DFT results

When LuScSi2O7 in C2 (-2.25% uniaxial strain along [100]) is calculated with PBE, the lattice constant a is 6.513 Å, the lattice constant b is 8.776 Å, the lattice constant c is 4.778 Å, the density is 4.831 g/cm³, the mean distance to the nearest neighbour is 1.732 Å and the shortest distance from Lu to its first shell of neighbours is 2.171 Å. When orthorhombic CaMgAsI in No. 25 (+3% equibiaxial strain in (001)) is calculated with PBEsol, the lattice constant a is 4.633 Å, the lattice constant b is 4.850 Å, the lattice constant c is 6.449 Å, the density is 3.050 g/cm³, the mean distance to the nearest neighbour is 2.741 Å and the shortest distance from Ca to its first shell of neighbours is 2.805 Å. We ran PBEsol on tetragonal MnFePdNi5 in No. 123 (-1.5% equibiaxial strain in (001)) and found that its lattice constant a is 3.524 Å, its lattice constant c is 7.205 Å, its density is 9.476 g/cm³, its mean distance to the nearest neighbour is 2.489 Å, its shortest distance from Mn to its first shell of neighbours is 2.487 Å and its longest distance from Mn to its first shell of neighbours is 2.492 Å. We ran PBEsol on rhombohedral Bi3Sb5 in No. 160 (+1.5% equibiaxial strain in (0001)) and found that its lattice constant a is 8.949 Å, its lattice constant c is 11.16 Å, its density is 7.950 g/cm³, its mean distance to the nearest neighbour is 2.978 Å, its shortest distance from Sb to its first shell of neighbours is 2.941 Å and its longest distance from Sb to its first shell of neighbours is 3.447 Å. When monoclinic Mo3Fe3AlGe in No. 6 (+1.6% equibiaxial strain in (010)) is calculated with PBE, the lattice constant a is 5.450 Å, the lattice constant b is 4.360 Å, the lattice constant c is 5.503 Å, the density is 8.090 g/cm³, the mean distance to the nearest neighbour is 2.606 Å and the shortest distance from Fe to its first shell of neighbours is 2.548 Å. When EuPt3As in P4/nmm is calculated with PBE+U, the lattice constant a is 5.880 Å and the lattice constant c is 5.674 Å. When tetragonal HfNbCN in No. 123 is calculated with r2SCAN, the lattice constant a is 3.168 Å, the lattice constant c is 4.551 Å, the density is 10.81 g/cm³ and the mean distance to the nearest neighbour is 2.240 Å. We ran rev-vdW-DF2 on Ge2SSe in Pmn21 and found that its lattice constant a is 3.792 Å, its lattice constant b is 10.83 Å, its lattice constant c is 4.329 Å, its density is 4.787 g/cm³ and its mean distance to the nearest neighbour is 2.512 Å. When baddeleyite (zirconia) (+0.75% equibiaxial strain in (001)) is calculated with PBE, the lattice constant a is 5.230 Å, the lattice constant b is 5.285 Å, the lattice constant c is 5.348 Å, the density is 5.622 g/cm³, the mean distance to the nearest neighbour is 2.107 Å and the shortest distance from Zr to its first shell of neighbours is 2.073 Å. Measurements on ZrO2 (P21/c) find a = 5.151, b = 5.212, c = 5.317 Å (high-resolution neutron powder diffraction, on the paper's own axes). Measurements on unstrained ZrO2 (monoclinic, P21/c) find a density of 5.83 g/cm³ (theoretical density). When rhombohedral scandium aluminate in No. 161 is calculated with PBEsol, the lattice constant a is 5.073 Å, the lattice constant c is 13.20 Å, the density is 4.062 g/cm³, the mean distance to the nearest neighbour is 1.917 Å, the shortest distance from Sc to its first shell of neighbours is 2.055 Å and the longest distance from Sc to its first shell of neighbours is 2.186 Å. In experiments on ScAlO3 (perovskite, Pnma), the density is 4.28 g/cm³. We ran PBE on tetragonal GeSi2 in No. 119 and found that its lattice constant a is 3.932 Å, its lattice constant c is 16.63 Å, its density is 3.328 g/cm³ and its mean distance to the nearest neighbour is 2.398 Å. We ran rev-vdW-DF2 on monoclinic PtPdTeSe3 in No. 7 (+3% equibiaxial strain in (001)) and found that its lattice constant a is 7.714 Å, its lattice constant b is 6.143 Å, its lattice constant c is 6.032 Å, its density is 7.739 g/cm³, its mean distance to the nearest neighbour is 2.489 Å and its shortest distance from Te to its first shell of neighbours is 2.584 Å. When ε-dititanium nitride in No. 136 (-0.5% equibiaxial strain in (001)) is calculated with PBE, the lattice constant a is 4.930 Å, the lattice constant c is 3.042 Å, the density is 4.929 g/cm³, the mean distance to the nearest neighbour is 2.069 Å, the shortest distance from Ti to its first shell of neighbours is 2.069 Å and the longest distance from Ti to its first shell of neighbours is 2.079 Å. Measurements on unstrained Ti2N (P42/mnm) find a density of 4.91 g/cm³ (X-ray density). Measurements on unstrained Ti2N (rutile, P42/mnm) find a = 4.945, c = 3.034 Å. When hexagonal PbZnTe2 in No. 187 is calculated with rev-vdW-DF2, the lattice constant a is 4.349 Å, the density is 5.720 g/cm³ and the mean distance to the nearest neighbour is 2.784 Å. We ran PBE+U on orthorhombic CuFeSiO4 in No. 62 and found that its lattice constant a is 10.98 Å, its lattice constant b is 5.992 Å and its lattice constant c is 4.830 Å. When Sr2GeMnO6 in P-3m1 is calculated with PBEsol (remark: not the ground state), the lattice constant a is 5.437 Å, the lattice constant c is 4.829 Å, the density is 5.357 g/cm³ and the mean distance to the nearest neighbour is 2.062 Å. We ran PBEsol on AuIn4 in C2/m (+0.8% uniaxial strain along [010]) and found that its lattice constant a is 6.155 Å, its lattice constant b is 3.596 Å, its lattice constant c is 11.08 Å, its density is 9.019 g/cm³, its mean distance to the nearest neighbour is 2.932 Å and its shortest distance from Au to its first shell of neighbours is 2.803 Å. When copper is calculated with PBEsol, the lattice constant a is 3.578 Å, the density is 9.213 g/cm³ and the mean distance to the nearest neighbour is 2.530 Å. In the lab, it shows a = 3.608 Å (fcc, polycrystal, electrodeposited, 99.8% pure) and a density of 8960 kg/m³ (at STP). We ran r2SCAN on monoclinic Ca4SnPbO8 in No. 10 (-1% equibiaxial strain in (100)) and found that its lattice constant a is 5.843 Å, its lattice constant b is 3.300 Å, its lattice constant c is 9.674 Å, its density is 5.468 g/cm³, its mean distance to the nearest neighbour is 2.186 Å and its shortest distance from O to its first shell of neighbours is 2.025 Å. When monoclinic Li3Mn3SbO8 in No. 12 (+2.4% equibiaxial strain in (001)) is calculated with PBEsol, the lattice constant a is 10.51 Å, the lattice constant b is 6.291 Å, the lattice constant c is 6.055 Å, the density is 4.458 g/cm³, the mean distance to the nearest neighbour is 1.997 Å and the shortest distance from O to its first shell of neighbours is 1.951 Å. When tetragonal Eu2Pt6As3 in No. 141 is calculated with PBE+U, the lattice constant a is 4.225 Å and the lattice constant c is 48.63 Å. When trigonal Hf2W2AlC3 in No. 164 is calculated with r2SCAN, the lattice constant a is 3.201 Å, the lattice constant c is 23.83 Å, the density is 12.37 g/cm³, the mean distance to the nearest neighbour is 2.272 Å, the shortest distance from C to its first shell of neighbours is 2.100 Å and the longest distance from C to its first shell of neighbours is 2.335 Å. We ran PBE on orthorhombic SnSi2CGe2 in No. 44 (+3.6% equibiaxial strain in (100)) and found that its lattice constant a is 3.789 Å, its lattice constant b is 11.73 Å, its lattice constant c is 5.621 Å, its density is 4.414 g/cm³, its mean distance to the nearest neighbour is 2.169 Å and its shortest distance from Sn to its first shell of neighbours is 2.326 Å. When monoclinic zirconium titanate in No. 8 (+2.4% equibiaxial strain in (010)) is calculated with PBEsol, the lattice constant a is 12.99 Å, the lattice constant b is 3.786 Å, the lattice constant c is 6.947 Å, the density is 4.124 g/cm³, the mean distance to the nearest neighbour is 1.919 Å and the shortest distance from Ti to its first shell of neighbours is 1.798 Å. Measurements on unstrained ZrTiO4 (orthorhombic, Pbcn) find a density of 5.15 g/cm³ (theoretical density from unit cell). When alpha-cadmium sulfate is calculated with PBE, the lattice constant a is 6.588 Å, the lattice constant b is 4.857 Å, the lattice constant c is 4.888 Å, the density is 4.426 g/cm³, the mean distance to the nearest neighbour is 1.622 Å and the shortest distance from O to its first shell of neighbours is 1.479 Å. When it is measured, a = 6.558, b = 4.698, c = 4.719 Å (diffraction, on the paper's own axes) and the density is 4.69 g/cm³ (rhombic). When trigonal ScInAlN3 in No. 156 (-4.5% axial strain in the [1-100] direction) is calculated with LDA, the lattice constant a is 3.007 Å, the lattice constant c is 7.617 Å, the density is 6.187 g/cm³, the mean distance to the nearest neighbour is 2.083 Å, the shortest distance from N to its first shell of neighbours is 2.001 Å and the longest distance from N to its first shell of neighbours is 2.297 Å. When tetragonal Zr2Ga in No. 140 is calculated with PBE, the lattice constant a is 6.714 Å, the lattice constant c is 5.446 Å, the density is 6.824 g/cm³ and the mean distance to the nearest neighbour is 2.831 Å. Experiment gives it a = 6.712, c = 5.443 Å (CuAl2 type). When a 2D sheet of MoReS4 is calculated with r2SCAN, the lattice constant a is 3.164 Å, the lattice constant b is 5.569 Å, the mean distance to the nearest neighbour is 2.386 Å and the height between the outermost atoms is 3.203 Å. When rhombohedral Ag2TaNbO6 in No. 146 (-1% equibiaxial strain in (0001)) is calculated with PBE, the lattice constant a is 5.514 Å, the lattice constant c is 14.12 Å, the density is 7.848 g/cm³, the mean distance to the nearest neighbour is 2.027 Å, the shortest distance from Nb to its first shell of neighbours is 1.927 Å and the longest distance from Nb to its first shell of neighbours is 2.098 Å. When rhombohedral MgCdTe2 in No. 160 (-1% equibiaxial strain in (0001)) is calculated with PBEsol, the lattice constant a is 4.533 Å, the lattice constant c is 22.54 Å, the density is 4.869 g/cm³, the mean distance to the nearest neighbour is 2.784 Å, the shortest distance from Te to its first shell of neighbours is 2.775 Å and the longest distance from Te to its first shell of neighbours is 2.807 Å. When trigonal YSc2N3 in No. 164 (-4.5% equibiaxial strain in (0001)) is calculated with PBEsol, the lattice constant a is 3.110 Å, the lattice constant c is 8.151 Å, the density is 5.371 g/cm³, the mean distance to the nearest neighbour is 2.234 Å, the shortest distance from Sc to its first shell of neighbours is 2.216 Å and the longest distance from Sc to its first shell of neighbours is 2.217 Å. We ran PBE+D3(BJ) on trigonal HfSeTe in No. 156 and found that its lattice constant a is 3.796 Å, its lattice constant c is 19.13 Å, its density is 8.036 g/cm³ and its mean distance to the nearest neighbour is 2.732 Å.